[band alignment in G0W0 (on r2SCAN's bands)] Ag(C5H5N)(SCN) in P212121, (101) surface plane, atoms: as cut: quasiparticle ionisation energy (IE) from G_0W_0 = 6.35 eV, E_vac − E_CBM (G_0W_0) = 1.64 eV
[r²SCAN] CoMnP in Pnma: theoretical density = 7.10 g/cm3, E_hull (compound itself excluded from the hull) = -103 meV/atom, energy of cohesion = 4.41 eV atom⁻¹, electronic density of states at the Fermi level N(EF) = 0.29 per eV per atom
[r2SCAN+rVV10] Ga3SrGe in I4mm: magnetic moment per atom = 0.00 μB/atom
[G0W0@r2SCAN] orthorhombic lead monoxide: calculated fundamental band gap from G₀W₀ = 3.08 eV; vs experimental value: band gap = 2.7 eV (at an unstated temperature)
[r2SCAN+rVV10] Tl2Te3 in C2/c: atomic volume = 33.5 Å³/atom; vs experimental value: Tl2Te3 (Cc): volume = 32.91 Å³/atom (diffraction)
[r²SCAN] orthorhombic nickel germanide, (101) surface plane, no spin: E_surf = 1.50 J m⁻²
[G0W0 with spin-orbit coupling] Ba4Sb2O in I4mm: calculated bandgap = 1.34 eV
[r²SCAN] CdCu2O4 in I41/a: conduction-band density of states effective mass = 3.21 m0, density of states effective mass of holes mdh = 3.51 m0, minimum energy separation to the next conduction band for states near the CBM = 0.82 eV, electron effective mass in the lightest direction = 1.52 m0, heaviest principal electron mass = 5.36 m0, abs(Ec↑ − Ec↓) = 0.00 eV
[r²SCAN] NbTi3C2 in R-3m: theoretical density = 5.36 g/cm3, E_hull (compound itself excluded from the hull) = 79 meV/atom, energy of cohesion = 6.63 eV atom⁻¹, electronic density of states at the Fermi level N(EF) = 0.74 per eV per atom
[r2SCAN, against HSE06's band edges] InAl3P4 in P-43m, Si on P's site: position of the defect's donor level below E_CBM = 2.22 eV, deepest defect level measured from the nearest band edge = 0.77 eV, acceptor transition level of the dopant relative to the valence-band maximum = 0.77 eV
[the study of a defect (r2SCAN, against HSE06's band edges)] ZnCd3Te4 in I-42m, point defect Cd_i: defect formation energy for a midgap Fermi level, minimized over the allowed atomic chemical potentials = 1.17 eV, interstitial formation energy at mid-gap (elemental reference) = 1.17 eV
[HSE] MoHfO4 in Cmmm: calculated lowest direct bandgap = 1.15 eV